DFT results

According to TASK, CdZn₃SeTe₃ (space group Amm2) has a harmonic average of the effective mass of holes over crystal directions of 0.293 mₑ.
At the PBEsol level, Al₃AsSb₂ (space group I-4m2) (+3% uniaxial strain along [001]) shows a volume of 27.4 Å³ per atom.
At the HSEsol level, Rb₄MgP₂ (space group R-3m) shows a conduction-band effective mass of 0.24 mₑ.
According to HSE12s+SOC, YHfAl (space group P4/nmm) has a calculated energy gap of 0.00 eV.
At the PBEsol+D3(BJ) level, Hg4MgS4Se (space group R3m) shows a volume of 24.8 Å³ per atom.
At the rigid-ion Morse (force field) level, rock-salt ZnO (space group Fm-3m) (+1.5% biaxial strain in the (110) plane, other dimensions held) shows a strain energy of 5.565 meV atom⁻¹ and a direction-averaged in-plane stress σip (positive for tension) of 6.308 GPa.
At the SevenNet-l3i5+D3(BJ) (machine-learned potential) level, LaAuO3 (space group P21/m) shows a formation energy of -1.90 eV/atom.
According to PBEsol, dhcp Pd (space group P63/mmc) (+1.6% uniaxial strain along [11-20]) has a volume of 14.6 Å³ per atom. In experiments on unstrained Pd (Fm-3m), the volume is 14.75 Å³/atom (diffraction).